{"compound": "delafossite LaCuO2", "space_group": "R-3m", "system": "+3% uniaxial strain along [11-20], other dimensions held", "method": "HSE", "mean distance to the closest neighbouring atom [Å]": 1.973, "distance from lanthanum to the closest atom in its first coordination shell [Å]": 2.445, "longest La–X distance (X = first-shell neighbor) [Å]": 2.482}
{"compound": "Cr₂In", "space_group": "I4/mmm", "method": "r²SCAN", "enthalpy of formation [eV atom⁻¹]": 0.44}
{"compound": "Ga₃Al₃P₂Bi₄", "space_group": "P3m1", "method": "r²SCAN", "mass per unit volume [g cm⁻³]": 5.894, "mean distance to the closest neighbouring atom [Å]": 2.556, "length of lattice vector a [Å]": 4.267, "cell parameter along the c axis [Å]": 21.23, "avg. NN distance at the Bi site (4 neighbors) [Å]": 2.695}
{"compound": "Ta₆O", "space_group": "C2/m", "system": "-2.4% biaxial strain in the (001) plane", "method": "HSE", "D(E) averaged from about 0.2 eV below to about 0.2 eV above EF [states/eV per atom]": 0.383, "energy relative to the unstrained structure [meV atom⁻¹]": 22.44, "average in-plane stress (tensile positive) [GPa]": -9.599}
{"compound": "L21 TaNi₂Al", "method": "PET-MAD-S 1.6 (machine-learned potential)", "volume per atom [Å^3/atom]": 13.0}
{"compound": "Cs₂RbKCl₄", "space_group": "P2/m", "method": "HSE06+BSE", "lowest direct exciton binding energy [eV]": 1.050, "first bright exciton energy EX [eV]": 5.147, "index of refraction n at a wavelength of 589 nm accounting for electron-hole attraction": 1.707}
{"compound": "TaRh", "space_group": "P21/m", "method": "HSE", "D(E) averaged from about 0.2 eV below to about 0.2 eV above EF [states/eV per atom]": 0.506, "avg. Fermi velocity vF [10⁵ m/s]": 5.852}
{"compound": "In₃PAs₂", "space_group": "Imm2", "method": "r²SCAN", "volume per atom [Å^3/atom]": 27.5}
{"compound": "Pt3Rh", "space_group": "Pm-3m", "system": "at 2 GPa", "method": "r²SCAN", "length of lattice vector a [Å]": 3.896, "mass per unit volume [g cm⁻³]": 19.32, "mean distance to the closest neighbouring atom [Å]": 2.755, "distance from platinum to the closest atom in its first coordination shell [Å]": 2.755, "longest Pt–X distance (X = first-shell neighbor) [Å]": 2.755, "ΔV/V [%]": -0.716}
{"compound": "KHgBiBr3Cl3", "space_group": "P1", "method": "SOGGA", "remark": "doubtful: it includes the strain energy of another functional's geometry", "enthalpy of formation [eV atom⁻¹]": -1.05}
{"compound": "Ga₃In₂As₄Sb", "space_group": "Imm2", "method": "r²SCAN", "lowest zone-centre optic mode frequency (negative when imaginary) [cm-1]": 39.04}
{"compound": "Nb₅Zn", "space_group": "P6̄2m", "system": "on the lattice of Zr5Zn", "method": "r²SCAN", "lowest zone-centre optic mode frequency (negative when imaginary) [cm-1]": -70.82}
{"compound": "Ag₂B₂SeTe₃", "space_group": "C2", "system": "+3% biaxial strain in the (001) plane", "method": "r²SCAN", "remark": "without LO-TO splitting", "highest Γ-point phonon frequency [cm-1]": 524}
{"compound": "Pb₃SnS₄", "space_group": "Amm2", "method": "r2SCAN+rVV10", "remark": "without LO-TO splitting", "highest Γ-point phonon frequency [cm-1]": 265}
{"compound": "BaTaNbO₆", "space_group": "Cm", "system": "+1.5% uniaxial strain along [001], other dimensions held", "method": "DFT-LDA", "energy relative to the unstrained structure [meV atom⁻¹]": 1.633, "uniaxial stress (tension positive) [GPa]": 2.227}
{"compound": "BaSi2", "space_group": "P4332", "system": "-1.2% biaxial strain in the (001) plane", "method": "PBEsol+D3(BJ)-ATM+SOC", "energy relative to the unstrained structure [meV atom⁻¹]": 2.092, "average in-plane stress (tensile positive) [GPa]": -1.188}
{"compound": "Ba₂CaWO₆", "space_group": "C2/m", "system": "-2% uniaxial strain along [001]", "method": "HSE", "calculated direct band gap [eV]": 4.361, "experimental value": "unstrained Ba2CaWO6 (I4/m): optical gap = 3.6 eV (at room temperature, from the onset of optical absorption)"}
{"compound": "Cd₂PbZnSe₄", "space_group": "I4̄2m", "method": "rSCAN", "calculated bandgap energy [eV]": 1.24}
{"compound": "ZrTaW₂Ge₂", "space_group": "P4mm", "method": "r2SCAN-L", "enthalpy of formation [eV atom⁻¹]": -0.18}
{"compound": "zinc-blende CdSe", "space_group": "F4̄3m", "system": "-1.5% uniaxial strain along [110]", "method": "r²SCAN", "lowest zone-centre optic mode frequency (negative when imaginary) [cm-1]": 163.2}
{"compound": "W₃Nb", "space_group": "Ama2", "method": "HSE", "remark": "doubtful", "D(E) averaged from about 0.2 eV below to about 0.2 eV above EF [states/eV per atom]": 0.575}
{"compound": "LuScB₂O₆", "space_group": "R3̄", "system": "-1% uniaxial strain along [0001]", "method": "PET-OMat-S (machine-learned potential)", "energy relative to the unstrained structure [meV atom⁻¹]": 0.462, "uniaxial stress (tension positive) [GPa]": -1.344}
{"compound": "CsCl-type CoSi", "space_group": "Pm-3m", "system": "+6.75% shear strain between [001] and [110]", "method": "DFT-LDA", "remark": "without LO-TO splitting", "highest Γ-point phonon frequency [cm-1]": 367, "experimental value": "unstrained CoSi (B20 cubic, P213): highest zone-centre phonon = 423.4 cm⁻¹ (single crystal, 40 K, inelastic neutron scattering)"}
{"compound": "CdZn₃S₄", "space_group": "Pmm2", "method": "PET-OMat-S+D3(BJ) (machine-learned potential)", "volume per atom [Å^3/atom]": 20.8}
{"compound": "Sr8Co3Ru", "space_group": "Pm-3m", "method": "MACE-MPA-0 (machine-learned potential)", "remark": "without LO-TO splitting", "highest Γ-point phonon frequency [cm-1]": 115}
{"compound": "TiV₂TaC₄", "space_group": "R3m", "method": "PET-OMat-S (machine-learned potential)", "volume per atom [Å^3/atom]": 9.9}
{"compound": "Ga₂SeTe₂", "space_group": "Imm2", "system": "at 4 GPa", "method": "PET-MAD-S 1.6 (machine-learned potential)", "average lattice thermal conductivity at 300 K [W/m·K]": 6.469, "κl,avg (300 K, no isotope scattering) [W/m·K]": 6.661}
{"compound": "hexagonal WSi₂", "space_group": "P6₂22", "system": "-1% biaxial strain in the (10-10) plane", "method": "r²SCAN", "lowest zone-centre optic mode frequency (negative when imaginary) [cm-1]": 163.6}
{"compound": "wolframite InNbO₄", "method": "r²SCAN", "remark": "without LO-TO splitting", "highest Γ-point phonon frequency [cm-1]": 807, "experimental value": "highest zone-centre phonon = 817 cm⁻¹ (powder, Raman spectroscopy)"}
{"compound": "anhydrite (CaSO4)", "space_group": "Cmcm", "method": "r²SCAN", "remark": "doubtful: two programs disagree under PBEsol", "average lattice thermal conductivity at 300 K [W/m·K]": 5.518, "κl,avg (300 K, no isotope scattering) [W/m·K]": 5.564, "experimental value": "thermal conductivity = 5.6 W/(m K) (anhydrite, orthorhombic, 298 K, tensor component k11)"}
{"compound": "NiPtCu2", "space_group": "C2/m", "method": "SevenNet-0 (machine-learned potential)", "Γ-point frequency of the computational cell's topmost phonon branch [cm-1]": 284.7}
{"compound": "LaRhZnGe₂", "space_group": "I4̄m2", "method": "GGA-PBEsol", "(ρλ)_ab [10⁻¹⁶ Ω m²]": 20.50, "ρ0λ along c [10⁻¹⁶ Ω m²]": 14.06, "polycrystalline Poisson's ratio ν (Hill average)": 0.317, "polycrystalline longitudinal sound velocity [km/s]": 4.644}